DFT results

Q: What does r²SCAN+rVV10 give for Zn2Si2AsP3 (C2)?
A: The atomic volume is 19 Å^3/atom.

Task: estimate the r²SCAN+rVV10 result for BaMgPb (P4/nmm).
Answer: E_form -0.6 eV atom⁻¹

Task: estimate the r2SCAN result for HfNiBi (F-43m).
Answer: atomic volume 20 Å^3/atom

Q: What does r2SCAN give for Hf2NbIn (P4/mmm)?
A: The E_form is -0.2 eV atom⁻¹.

Q: What does r2SCAN give for the (010) surface of Fe2CoSn3 (Cmmm)?
A: The E_surf is 1.0 J m-2.

Task: estimate the revTPSS result for CaTi2N3 (P-3m1).
Answer: atomic volume 11 Å^3/atom

Q: What does r2SCAN give for the (211) facet of bismuth silicon oxide (I23)?
A: The E_surf is 0.6 J m-2.

Task: estimate the r2SCAN result for the (130) facet of ZrPdGa2 (Cmcm).
Answer: work function Φ 4.1 eV

Task: estimate the a fit to the RPA's screening (on r²SCAN's bands) result for AgIn3Sb2Te2 (Cmm2).
Answer: screening wavenumber 1.12 Å⁻¹

Task: estimate the r2SCAN result for half-Heusler MnPdSb.
Answer: maximum local magnetic moment 4.18 Bohr magnetons, net magnetization 0.82 T, abs((N_↑ − N_↓)/(N_↑ + N_↓)) at EF 37 % and magnetic energy difference ΔE = E_other − EFM (lowest-energy other order) 110 meV per magnetic atom
Experiment gives it an ordered moment of 3.95 μB (half-Heusler, for Mn, spin moment only, XMCD sum rules) and a net moment of 1.32 μB/atom.

Q: What does r2SCAN give for SrNiGe (Pnma)?
A: The mass density is 5.38 g/cm^3, the formation energy ΔEcp relative to the most competing phases is -32 meV/atom, the cohesive energy of the solid is 3.99 eV atom⁻¹ and the density of states at the Fermi energy is 0.54 per eV per atom.

Q: What does the study of a defect (r²SCAN, against HSE06's band edges) give for the O(i) defect in cobalt antimony sulfide (P213)?
A: The mid-gap defect formation energy in the most favourable chemical-potential limit is 2.56 eV and the formation energy of the interstitial with the Fermi level at midgap, referenced to the pure element is 0.21 eV.

Task: estimate the HSE06 result for InSnTe (R-3m).
Answer: computed electronic band gap 0.3 eV

Q: What does r2SCAN give for RhSiTe (Pbca)?
A: The bulk modulus K is 127 GPa.

Q: What does r2SCAN give for Al2SiTe (I-42d)?
A: The magnetic moment per atom is 0.0 Bohr magnetons per atom.

Q: What does r²SCAN, without spin-orbit coupling, over all directions give for Ga2GeTe (I-42d)?
A: The me* is 0.05 m_e.

Task: estimate the evGW0 from r²SCAN result for β-silver metavanadate (Cm).
Answer: minimum vertical QP gap in eigenvalue-only self-consistent GW with fixed W (evGW0) 3.22 eV

Q: What does r2SCAN give for C15 CaIr2?
A: The maximum local magnetic moment is 0.24 Bohr magnetons, the net magnetization is 0.10 T, the abs((N_↑ − N_↓)/(N_↑ + N_↓)) at EF is 2 % and the magnetic energy difference ΔE = E_other − EFM (lowest-energy other order) is 5 meV per magnetic atom.

Q: What does PBEsol give for SrNb4O6 (P4/mmm)?
A: The E_form is -2.5 eV atom⁻¹.

Task: estimate the PBEsol result for the neutral V(Sc) defect in ScPd (Pm-3m).
Answer: M_tot(with vacancy) − M_tot(pristine) 0.00 Bohr magnetons

Task: estimate the RPBE result for the (111) facet of MnIr7 (Fm-3m).
Answer: DFT (RPBE) adsorption energy for H* -0.407 eV

Q: What does r2SCAN give for the (121) surface of BaNi2P4 (Immm) (no spin)?
A: The work function Φ is 3.9 eV.

Q: What does r²SCAN+rVV10 give for Ba3Pd2Cu (Pnma)?
A: The E_form is -0.4 eV atom⁻¹.

Task: estimate the r2SCAN result for the (13-1) facet of Ni2GaS3 (Cc).
Answer: E_surf 0.6 J m-2

Task: estimate the HSE06, as a correction to r²SCAN+rVV10 result for the (11-20) surface of HgCd4Te5 (R3m).
Answer: HSE06 depth of the valence band maximum below the vacuum level 5.57 eV and E_vac − EC (HSE06) 4.55 eV

Task: estimate the r2SCAN result for CdAl4Sb4Te (R3m).
Answer: atomic volume 30 Å^3/atom

Task: estimate the r2SCAN result for the (331) facet of Pd2ZrSn (Fm-3m).
Answer: work function Φ 4.4 eV

Q: What does r2SCAN give for Ba4YCuW2O12 (P4/mmm)?
A: The elastic shear modulus is 62 GPa and the modulus of elasticity is 161 GPa.

Q: What does r²SCAN+rVV10 give for the neutral V(Bi) defect in BiRhTe (P213) (bismuth-rich environment)?
A: The formation enthalpy is 3.2 eV.

Q: What does r²SCAN+rVV10 give for LaNi4Pt (Cmmm)?
A: The bulk modulus K is 164 GPa.

Q: What does r²SCANh give for CdZnTe2 (I-42d)?
A: The E_form is -0.6 eV atom⁻¹.

Q: What does r2SCAN give for the (001) surface of HoTi2Al4 (I4/mmm) (slab: large)?
A: The r²SCAN adsorption energy of OH is -2.038 eV.